{"formula": "rhombohedral CsClF₆", "sg": "R3̄, rhombohedral", "case": "-1.6% isotropic strain within the (0001) plane", "xc": "DFT (r2SCAN)", "atomic volume [Å^3/atom]": 16.8}
{"formula": "hexagonal Na₃AgTe", "sg": "P6₃/m, hexagonal", "xc": "SOGGA", "atomic volume [Å^3/atom]": 28.6}
{"formula": "Sc3GaN4", "sg": "I4/mmm", "case": "at 2.5 GPa", "xc": "DFT (r2SCAN)", "unit cell dimension a [Å]": 4.453, "c-axis length [Å]": 8.812, "density [g/cm3]": 4.953, "average distance from each atom to its closest neighbor [Å]": 2.194, "minimum distance from N to its nearest neighbors [Å]": 2.172, "longest N–neighbour distance in the first coordination sphere [Å]": 2.234}
{"formula": "monoclinic InAl₅GaP₄Sb₃", "sg": "Cm, monoclinic", "xc": "hybrid DFT (HSE06)", "maximum zone-centre phonon frequency ω_max of the modelled cell [cm⁻¹]": 431.6, "alloy formation enthalpy from the Cm parent compounds InGa₆P₄Sb₃ and InAl₆P₄Sb₃ [meV atom⁻¹]": 5.869}
{"formula": "tetragonal BeCuAgSnTe₄", "sg": "I4̄, tetragonal", "xc": "DFT (PBEsol)", "atomic volume [Å^3/atom]": 27.8}
{"formula": "hexagonal SrO", "sg": "P6₃/mmc, hexagonal", "observed": "SrO (Fm-3m): volume = 17.18 Å³/atom (diffraction)", "xc": "PET-OMat-S (machine-learned potential)", "atomic volume [Å^3/atom]": 20.8}
{"formula": "Lu2IClBr4", "sg": "P1", "xc": "rev-vdW-DF2", "E_f [eV/atom]": -2.14}
{"formula": "SrCaI4", "sg": "Cmmm", "xc": "optB88-vdW", "theoretical energy band gap [eV]": 3.48}